Simulation summary

Formula & Space group & measured & Functional & Volume per atom [Å3/atom] \\
\hline
LuAc2Mg & Fm-3m & - & DFT (r2SCAN) & 35.7 \\
BaThPt$_{2}$ intermetallic & Pmmn & - & DFT (r2SCAN) & 27.4 \\
barium yttrium tin sulfide (BaYSnS) & Cmcm & - & DFT (r2SCAN) & 29.9 \\
Mg$_{2}$Zn$_{5}$Ge$_{4}$TeO$_{18}$ & P3 & - & DFT (PBEsol) & 10.2 \\
sodium yttrium indium oxide (Na$_{4}$Y$_{3}$InO$_{8}$) & C2 & - & DFT (r2SCAN) & 13.2 \\
S-MgCuAl$_{2}$ & - & volume = 16.55 Å³/atom (diffraction) & DFT (r2SCAN) & 16.2 \\
Be$_{2}$PoTe & R3m & - & r²SCAN+rVV10 & 23.7 \\
CoBe$_{2}$ intermetallic & I4/mmm & - & DFT (PBE) & 8.4 \\